First-principles data

When Al8Cr4Ho in I4/mmm is calculated with r2SCAN meta-GGA, the volume is 16.1 Å³ per atom.
When Tb2CuS2O14Te2 in P-1 is calculated with r2SCAN+U, the volume is 13.4 Å³ per atom. When it is measured, the volume is 13.54 Å³/atom (298 K, diffraction).
We ran r2SCAN meta-GGA on Ag2La5Si2 in Cmce and found that its volume is 28.8 Å³ per atom.
When Co2HoGe2 in I4/mmm is calculated with r2SCAN meta-GGA, the volume is 15.6 Å³ per atom.
We ran r2SCAN meta-GGA on Ti10Si3Sb3 in P-62m and found that its volume is 17.0 Å³ per atom.
When SnCs2I5Cl in I4mm is calculated with r2SCAN+rVV10, the volume is 41.9 Å³ per atom.
We ran r2SCAN meta-GGA on Y2Zn4Ga3Al in P-4m2 and found that its volume is 17.9 Å³ per atom.
When MoWCu2Sr4O12 in P4/m is calculated with r2SCAN+U, the volume is 12.4 Å³ per atom.
When Sn2CeNaBr8 in P2/m is calculated with r2SCAN+U, the volume is 35.4 Å³ per atom.
When Ba2ScUS6 in P21/c is calculated with r2SCAN+rVV10, the volume is 25.7 Å³ per atom.
When NiTlK2F6 in R-3 is calculated with r2SCAN+U, the volume is 15.9 Å³ per atom.
When K2FeNpO6 in Fm-3m is calculated with r2SCAN+U, the volume is 13.3 Å³ per atom.
When NbPdCa2O6 in P21/m is calculated with r2SCAN meta-GGA, the volume is 12.1 Å³ per atom.
We ran r2SCAN+rVV10 on C28H26N2Te2 in P-1 and found that its volume is 10.1 Å³ per atom.
When Rb3DyTm2Te6 in C2/m is calculated with r2SCAN+rVV10, the volume is 36.0 Å³ per atom.
When C3H4EuN4O3 in P21/c is calculated with r2SCAN+rVV10, the volume is 11.4 Å³ per atom.
When MnBaS2 in P4/nmm is calculated with r2SCAN+rVV10, the volume is 24.5 Å³ per atom.
We ran r2SCAN meta-GGA on GaAu2Sc3 in P4/mmm and found that its volume is 19.2 Å³ per atom.
When ThNAt in P4/nmm is calculated with r2SCAN+rVV10, the volume is 27.4 Å³ per atom.
We ran r2SCAN meta-GGA on Pd5GeAs in P4/mmm and found that its volume is 15.5 Å³ per atom.
When Al3Cu2Ca2 in C2/m is calculated with r2SCAN meta-GGA, the volume is 19.6 Å³ per atom.
We ran r2SCAN meta-GGA on Pt2Mg3Sr in C2/m and found that its volume is 22.2 Å³ per atom.
When Pt3RuLa2Si4 in P-4m2 is calculated with r2SCAN meta-GGA, the volume is 18.0 Å³ per atom.
When (H3O)Br·3H2O in P21 is calculated with r2SCAN+rVV10, the volume is 9.3 Å³ per atom.
When Ti4C2O in C2/m is calculated with r2SCAN meta-GGA, the volume is 11.3 Å³ per atom.
We ran r2SCAN+rVV10 on AlFrP2S7 in C2 and found that its volume is 25.4 Å³ per atom.
We ran r2SCAN meta-GGA on Ba2InRhO6 in Fm-3m and found that its volume is 13.8 Å³ per atom.
We ran r2SCAN meta-GGA on Ga5CuNi6 in Cmmm and found that its volume is 11.7 Å³ per atom.
We ran r2SCAN meta-GGA on Cu3Sr2Ge in Fmmm and found that its volume is 22.7 Å³ per atom.
We ran r2SCAN meta-GGA on Sr3Sc2Se6O18 in R-3c and found that its volume is 15.9 Å³ per atom.
We ran r2SCAN meta-GGA on GaRh4Sr2As3 in P-4m2 and found that its volume is 18.6 Å³ per atom.
When Au6HfY in Pmm2 is calculated with r2SCAN meta-GGA, the volume is 18.9 Å³ per atom.